When Pb3CdS2Se2 (No. 160) is calculated with GGA-PBEsol, the cell length a is 4.158 Å, the cell length c is 40.69 Å, the D_calc is 7.816 g/cm3 and the mean nearest-neighbor separation is 2.905 Å.

When NiAs-type titanium arsenide (No. 194) (+4.5% shear strain between [11-20] and [1-100]) is calculated with r2SCAN meta-GGA, the total EPC strength λ is 0.344 and the electronic mean free path at T = 300 K is 4.039 nm.

We ran SevenNet-0 (machine-learned potential) on ScHfS (P4/nmm) and found that its elastic stiffness coefficient c44 is 23.23 GPa, its Poisson's ratio (Voigt–Reuss–Hill average) is 0.361, its polycrystalline longitudinal sound velocity is 4.293 km/s, its shear sound speed (polycrystalline) is 2.004 km/s and its elastic Debye temperature θ_D is 250.5 K.

When LaGe5 (No. 71) is calculated with vdW-DF-cx (remark: doubtful: it includes the strain energy of another functional's geometry), the formation energy per atom is -0.40 eV atom⁻¹.

We ran GGA-PBEsol on Ti2CuB2 (No. 65) and found that its formation energy per atom is -0.72 eV atom⁻¹.

We ran r2SCAN meta-GGA on nickel(II) telluride (No. 160) and found that its electronic DOS in a window of about ±0.2 eV centered on the Fermi energy is 0.539 states/eV per atom.

When vulcanite copper monotelluride (No. 59) is calculated with r2SCAN+D3(BJ) (remark: without LO-TO splitting), the highest optical phonon frequency at Γ is 211 cm⁻¹.

We ran r2SCAN meta-GGA on K2ZnGeCl6 (R3) (+1.5% biaxial strain in the (10-10) plane) and found that its calculated band gap E_g is 4.12 eV.

We ran DSH on BaCaW2O8 (No. 119) and found that its calculated smallest direct gap is 8.313 eV.

We ran MACE-MPA-0 (machine-learned potential) on La3SnO (No. 44) and found that its softest optical mode frequency at q = 0 (negative if unstable) is 47.19 cm⁻¹.

When In3GaP4 (Amm2) (on the lattice of In3GaAs4) is calculated with r2SCAN meta-GGA, the calculated band gap E_g is 0.43 eV. Experimentally, In0.75Ga0.25P (P63mc) has a band gap of 1.6 eV (nanostructure, 10 K, photoluminescence assigned to band-to-band emission).

We ran HSE06 hybrid DFT on MgIn2O4 (Cmcm) and found that its calculated band gap E_g is 3.00 eV.